DFT results

Crystal  Space group  Case  Theory  Computed lowest direct band-gap energy E_dir [eV]  measured
B3N2P  Cm  -  GW (G0W0 from PBE)  2.573  -
trigonal MgGeN₂ (magnesium germanium nitride)  #156  (0001) biaxial strain, ε = +1%  GW (G0W0 from PBE)  1.120  MgGeN2 (Pna21): band gap = 4.28 eV (film, optical transmittance)
tetragonal ZrGeO₄ (zirconium germanate)  #115  -  GW (G0W0 from LDA)  2.546  -
Cu2LiScF6  Fm-3m  at 6 GPa  HSE03  2.427  -
In2Ga2SSe3  P3m1  -1.5% biaxial strain in the (0001) plane, other dimensions held  r2SCAN+D3(BJ)  1.087  -
tetragonal Sr₂AlNbO₆ (strontium aluminum niobate)  #123  -  DFT-LDA  1.063  -
tetragonal RbCuTe  #129  (001) biaxial strain, ε = +1%  r2SCAN+D3(BJ)  0.766  -
orthorhombic GaSBr  #59  -  rev-vdW-DF2  1.404  -
InAlO3  R32  +2.25% uniaxial strain along [1-100], other dimensions held  HSE06@PBE  4.232  -
GeSi6C7  I-4m2  -2% biaxial strain in the (100) plane  GFN1-xTB (tight binding)  1.977  -
GaAlSeS  P3m1  +1.2% biaxial strain in the (0001) plane  HSE06@PBE  2.215  -
PbZrO3  P4mm  -  HSE06 hybrid DFT  3.707  -
hexagonal CsInO₂  #194  -  HSE06@PBE  3.597  -
wurtzite indium phosphide  #186  -  HSE06 hybrid DFT  1.281  InP (P63mc): band gap = 1.42 eV (nanostructure, 300 K, photoluminescence)
trigonal ScAlN₂  #156  +1.5% strain along [0001], no Poisson relaxation  DFT-LDA  3.002  -
TiGe3O8  Immm  on the lattice of TiSi3O8  HSE06 hybrid DFT  3.989  -
monoclinic Mg₄SSe₂Te  #8  -  HSE03  2.711  -
cubic LaAlO3  Pm-3m  -1.5% uniaxial strain along [111]  HSE06@PBE  5.245  unstrained LaAlO3 (R-3c): band gap = 5.6 eV (single crystal, optical measurement)
tetragonal Ruddlesden-Popper Sr₃Hf₂O₇  -  external pressure of 3 GPa  HSE06 hybrid DFT  5.508  -
GeTiO4  F-43m  -4.5% biaxial strain in the (001) plane  B3LYP  6.371  -
Ta2O5  Pbam  +2.4% shear strain between [100] and [010]  HSE06@PBE  4.813  unstrained Ta2O5 (Amm2): band gap = 4.0 eV (powder, diffuse reflectance)
rhombohedral Cs₂CdSe₂O₆  #166  -  PBE0@PBE  6.162  -
tetragonal LaSi₂NbO₈  #119  (100) biaxial strain, ε = +2.4%  HSE06@PBE  4.137  -
alpha-silicon nitride  -  (0001) biaxial strain, ε = -1%  HSE06@PBE  6.351  unstrained Si3N4 (P31c): optical gap = 5.6 eV (powder, diffuse reflectance edge)